Computed values

- triclinic C8H14O4 (P1), +1% (010) biaxial strain: HSE06+D3(BJ) theoretical energy gap 6.79 eV
- SiZrTi2O8 (P422): DFT-PBEsol absorption edge at α = 10 μm⁻¹ 3.096 eV, reflectance (589 nm) 23.12 %, RI at 589 nm 2.843, extinction coefficient at 589 nm 0.153, RI at 193 nm 2.389, extinction coefficient at 193 nm 1.905
- monoclinic FeSbTe (P21/c), uniaxial strain ∥ [100]: +2.25%, transverse dimensions constant: hybrid DFT (HSE06) (remark: doubtful) electron effective mass 0.97 m_0
- tetragonal Pb2BeSTe2 (I4/mmm): SevenNet-0 (machine-learned potential) heat of formation -0.14 eV per atom
- orthorhombic Cr5Si (Cmmm): DFT (r2SCAN) lattice constant a 3.964 Å, lattice constant b 8.517 Å, c-axis lattice parameter 3.992 Å, volumetric mass density 7.098 g/cc, nearest-neighbor distance averaged over all atoms 2.401 Å
- cubic antiperovskite Ca3GeO (Pm-3m), +3% (001) biaxial strain: SCAN strain energy E_s 18.24 meV atom⁻¹, mean biaxial stress (tension positive) 4.186 GPa
- tetragonal Co9B2Ge4 (I-42m), +4.5% uniaxial deformation along [001]: SevenNet-0 (machine-learned potential) mean atomic volume 11.0 Å3/atom
- ζ′-Au5Sn: DFT (LDA) (remark: doubtful: it includes the strain energy of another functional's geometry) heat of formation -0.03 eV per atom [observed: formation enthalpy -34.8 kJ/mol (ζ′, hcp)]
- Mn2Al3Ga3 (C222), -1.2% biaxial strain in the (001) plane: hybrid DFT (HSE06) net magnetization 0.89 Bohr magnetons per atom
- tetragonal KZnBi (P4/nmm): PET-OMAD-S+D3(BJ) (machine-learned potential) Voigt–Reuss–Hill shear modulus 13.10 GPa, aggregate Young's modulus Y (VRH) 34.10 GPa, elastic tensor component C11 53.80 GPa, elastic tensor component C12 18.28 GPa, elastic tensor component C13 18.64 GPa, elastic tensor component C33 40.72 GPa
- tetragonal BaPbCoGe2 (I4mm), in the unit cell of BaPbRhGe2: hybrid DFT (HSE06) density of states within about 0.2 eV of the Fermi energy 0.375 states/eV per atom
- tetragonal KRb3Li4Te4 (I4mm), under biaxial strain of -1.5% in the (001) plane, other dimensions fixed: hybrid DFT (HSE06) (remark: doubtful) harmonic mean of the directional hole effective masses 0.754 m_0
- UAgP2 (I4/mmm): DFT-PBEsol volumetric mass density 9.796 g/cc, nearest-neighbor distance averaged over all atoms 2.704 Å, lattice constant a 3.832 Å, c-axis lattice parameter 18.83 Å, average of the 8 shortest interatomic distances from the Ag site 2.701 Å
- YTaN2O (Pmc21), at 5 GPa: hybrid DFT (HSE06) theoretical E_g^dir 3.789 eV, harmonic mean of the directional hole effective masses 1.091 m_0 [observed: YTaN2O (alloy, Pnma) at ambient pressure: band gap 2.1 eV (diffuse reflectance)]
- tetragonal GeS2 (germanium(IV) sulfide) (I-42d), -1.5% uniaxial deformation along [001]: PET-OMat-S (machine-learned potential) mean atomic volume 25.6 Å3/atom [observed: unstrained GeS2 (I-42d): volume 22.88 Å³/atom (diffraction)]
- orthorhombic LaIrGaSi (Cmcm): rev-vdW-DF2 theoretical energy gap 0.00 eV